Compound	Space group	observed	Functional	Remark	Spin contribution to the Mn magnetic moment [μ_B]
CaMn₂O₄	Pbcm, #57	ordered moment 3.6 μB (orthorhombic, for Mn, 4.2 K)	revPBE	-	3.05
manganese germanium phosphide	I-42d, #122	-	optB86b-vdW	-	3.36
scacchite (MnCl2)	R-3m	-	HSE06	-	4.51
MnGeAs2	I-42d	-	PBE0	-	4.32
orthorhombic perovskite sodium trifluoromanganate	-	-	HSE06+D3	-	4.25
D03 trimanganese silicide	-	ordered moment 0.19 μB (single crystal, for Mn, single-crystal neutron diffraction)	r2SCAN	-	3.09
D019 Mn₃Ge	-	ordered moment 2 μB (hexagonal, for Mn, neutron diffraction)	revPBE	-	2.01
Na₂MnGe₂Se₆	I4/mcm, #140	-	revTPSS	-	4.18
MnBr2	P-3m1	ordered moment 5 μB (trigonal, for Mn, 1.35 K)	r2SCAN+D3	D3 may have made this false	4.49
rock-salt manganous oxide	-	ordered moment 4.58 μB (for Mn)	r2SCAN+D4	-	4.17
orthopyroxene manganese metagermanate	-	ordered moment 4.27 μB (orthopyroxene (enstatite type), for Mn, 4.2 K, first Mn sublattice, neutron diffraction)	optB88-vdW	-	4.03
hexagonal lutetium manganite	P6₃cm, #185	ordered moment 3.7 μB (hexagonal YMnO3 type, for Mn, neutron diffraction)	HSE06	-	3.24